## monoclinic BiO₂ (bismuth oxide) (C2/c, No. 15), +1% uniaxial deformation along [001]
r²SCAN results
computed bandgap: 1.7 eV
observed: unstrained BiO2 (monoclinic, C2/c): optical gap 2.0 eV (powder, UV-Vis diffuse reflectance)

## trigonal MgCd₃Te₄ (magnesium cadmium telluride) (P3m1, No. 156), under uniaxial strain of +2% in the [11̄00] direction, other dimensions fixed
r²SCAN results
computed bandgap: 1.4 eV

## tetragonal Na₃H₂At (I4/mmm, No. 139)
WC results
computed bandgap: 3.2 eV

## WPtHg (P4/nmm), on the lattice of WPtAg
HISS results
computed bandgap: 0.0 eV

## orthorhombic FeTeSe (Pmn2₁, No. 31)
evGW@r2SCAN results
computed bandgap: 0.9 eV

## Zn3WN4 (I-42m)
PBEsol+U results
computed bandgap: 2.2 eV
observed: Zn3WN4 (Pmn21): band gap 4.0 eV (powder, diffuse reflectance)

## Hg5S4Se (Imm2)
HSE results
computed bandgap: 0.2 eV

## rhombohedral Zn₅S₂Se₂Te (R3m, No. 160), +3% biaxial strain parallel to (101̄0)
r2SCAN+D3(BJ) results
computed bandgap: 0.4 eV

## orthorhombic Al₃PAs₂ (Imm2, No. 44)
HISS results
computed bandgap: 2.4 eV

## Pb2HfTiSe6 (P-1)
r2SCAN50 results
remark: doubtful
computed bandgap: 2.8 eV

## cubic VCoSi (vanadium cobalt silicide) (F4̄3m, No. 216), +1.6% biaxial strain parallel to (001)
DD-RSH-CAM results
computed bandgap: 1.2 eV

## Cs3Ag2Cl2Br3 (I4/mmm), +2% uniaxial strain along [110], other dimensions held
AM05 results
computed bandgap: 2.0 eV

## tetragonal ScZr₃Sn₂ intermetallic (P4̄m2, No. 115)
HSE03 results
computed bandgap: 0.0 eV

## hexagonal CuF₃ (copper fluoride) (P6₃22, No. 182), -2% biaxial strain parallel to (101̄0)
HSE results
computed bandgap: 0.4 eV

## W2SnS4Se2 (P3m1)
TASK results
computed bandgap: 0.0 eV

## tetragonal Ag₂Au₂SnSb (silver gold tin antimonide) (P4mm, No. 99)
HISS+SOC results
computed bandgap: 0.0 eV